DFT results

1. trigonal O$_{4}$SiSn (P321): rSCAN (remark: doubtful: it includes the strain energy of another functional's geometry) energy relative to the ordered P63 structure 4.387 meV per atom
2. orthorhombic Hf$_{3}$OPb (Cmcm), (010) plane strained biaxially by -3%: r²SCAN (remark: doubtful) total energy per atom referenced to zero strain 19.03 meV per atom
3. orthorhombic Cu$_{2}$PbSe$_{2}$Te (Imm2), constrained to the Cu$_{2}$GeSe$_{2}$Te lattice: r²SCAN average DOS within approximately ±0.2 eV of the Fermi level 0.409 states/eV per atom
4. MgY2Ni4Sn3 (P-4m2): r²SCAN E$_{form}$ -0.5 eV atom⁻¹
5. triclinic C$_{14}$H$_{10}$N$_{4}$O$_{4}$ (P$\bar{1}$), under 1 GPa: r²SCAN+D3(BJ) cell volume per atom 9 Å3/atom; vs expt.: C14H10N4O4 (P-1) at ambient pressure: volume = 10.53 Å³/atom (298 K, diffraction)
6. orthorhombic Al$_{2}$B$_{3}$In$_{2}$N$_{7}$ (Imm2): r²SCAN crystal density 5.173 g/cm³, average nearest-neighbor distance 1.783 Å, a-axis lattice constant 2.913 Å, b-axis lattice constant 2.922 Å, lattice parameter c 31.23 Å, mean In-site bond distance (CN = 4) 2.107 Å
7. rhombohedral AlIr$_{4}$Nb$_{2}$Ti (R$\bar{3}$m): PBEsol (remark: without LO-TO splitting) maximum zone-center phonon frequency (no LO-TO splitting) 400 cm⁻¹
8. rhombohedral Ag$_{3}$Ca$_{4}$Ge (R$\bar{3}$m), under 3 GPa: PBEsol average DOS within approximately ±0.2 eV of the Fermi level 0.412 states/eV per atom
9. TaSnSe2 (P63/mmc): HISS elastic stiffness constant C$_{33}$ 174.6 GPa, elastic stiffness constant C$_{44}$ 10.79 GPa, ν$_{VRH}$ 0.308
10. monoclinic Br$_{8}$C$_{10}$ (P2$_{1}$/c): SevenNet-0+D3(BJ) (machine-learned potential) (remark: without LO-TO splitting) maximum zone-center phonon frequency (no LO-TO splitting) 1482 cm⁻¹
11. trigonal Ag$_{3}$LaSb$_{2}$ (P$\bar{3}$m1): SevenNet-l3i5 (machine-learned potential) cell volume per atom 24 Å3/atom
12. rhombohedral Cd$_{2}$SSe (R$\bar{3}$m), applied [1$\bar{1}$00]–[11$\bar{2}$0] shear of +3%: SOGGA total energy per atom referenced to zero strain 1.769 meV per atom, τ 0.940 GPa
13. triclinic C$_{8}$H$_{9}$NOS (P$\bar{1}$): SCAN+rVV10 calculated minimum vertical band gap 3.781 eV
14. monoclinic Ge$_{3}$Si$_{8}$Sn$_{9}$ (C2), uniaxial strain ∥ [001]: +2%, transverse dimensions constant: BEEF-vdW total energy per atom referenced to zero strain 2.775 meV per atom, axial stress under uniaxial loading (tensile positive) 1.651 GPa
15. orthorhombic Pb$_{5}$Se$_{2}$Te$_{3}$ (Immm): PBEsol E$_{form}$ -0.4 eV atom⁻¹
16. CaAl2Te4 (I422), +3% biaxial strain in the (110) plane, other dimensions held: LMBJ average electron effective mass 0.35 m_e
17. trigonal Co$_{7}$Ir$_{5}$ (P3m1): MACE-MPA-0 (machine-learned potential) (remark: not the ground state) cell volume per atom 13 Å3/atom
18. rhombohedral Ag$_{4}$Pb (R$\bar{3}$m): r²SCAN (remark: without LO-TO splitting) maximum zone-center phonon frequency (no LO-TO splitting) 163 cm⁻¹
19. cubic Mn$_{4}$WZr (F$\bar{4}$3m): MS2 calculated band-gap energy 0.0 eV
20. monoclinic Cl$_{3}$H (P2$_{1}$/m): rev-vdW-DF2 (remark: doubtful) b-axis lattice constant 3.822 Å
21. monoclinic SSe$_{3}$SnTi (Cm), (100) plane strained biaxially by -1%: rev-vdW-DF2 cell volume per atom 24 Å3/atom
22. monoclinic C$_{22}$H$_{14}$N$_{2}$ (P2$_{1}$/c), under 3 GPa: PET-MAD-S 1.6+D3(BJ) (machine-learned potential) lowest optical phonon frequency at Γ (imaginary shown as negative) 51.42 cm⁻¹
23. trigonal C$_{5}$NbSi$_{3}$Ti (P3m1), uniaxial [0001] strain of +1%: PBEsol calculated band-gap energy 0.0 eV
24. ZrNb3Si2 (Fmm2), +2% biaxial strain in the (010) plane, other dimensions held: r²SCAN average nearest-neighbor distance 2.684 Å, minimum first-shell distance around Nb 2.694 Å, maximum distance from Nb to its first-shell neighbors 3.417 Å
25. cubic C$_{4}$H$_{12}$Br$_{4}$FeAs (F$\bar{4}$3m): SevenNet-l3i5+D3(BJ) (machine-learned potential) lowest optical phonon frequency at Γ (imaginary shown as negative) -160.6 cm⁻¹
26. triclinic C$_{16}$H$_{4}$Cl$_{4}$N$_{4}$ (P$\bar{1}$), under 4 GPa: r²SCAN+D3(BJ) (remark: doubtful) average electron effective mass 1.15 m_e
27. Cr3Mo3Si2 (R-3), at 2.5 GPa: PBEsol average DOS within approximately ±0.4 eV of the Fermi level 0.605 states/eV per atom
28. tetragonal CaCrGe$_{2}$Ir (I$\bar{4}$m2): LDA magnetic moment 0.4 μB per atom
29. tetragonal Al$_{4}$GaN$_{2}$P$_{3}$ (I$\bar{4}$m2): PBEsol cell volume per atom 16 Å3/atom
30. cubic Ge$_{6}$Ir$_{7}$Zr$_{4}$ (Im$\bar{3}$m): PBEsol average DOS within approximately ±0.4 eV of the Fermi level 0.302 states/eV per atom
31. orthorhombic CuO$_{2}$Sr, uniaxial [010] strain of -2%: HISS cell volume per atom 14 Å3/atom
32. tetragonal Cr$_{3}$Ga$_{4}$Mn (P4/mmm): rMS-RPBEl magnetic moment 1.3 μB per atom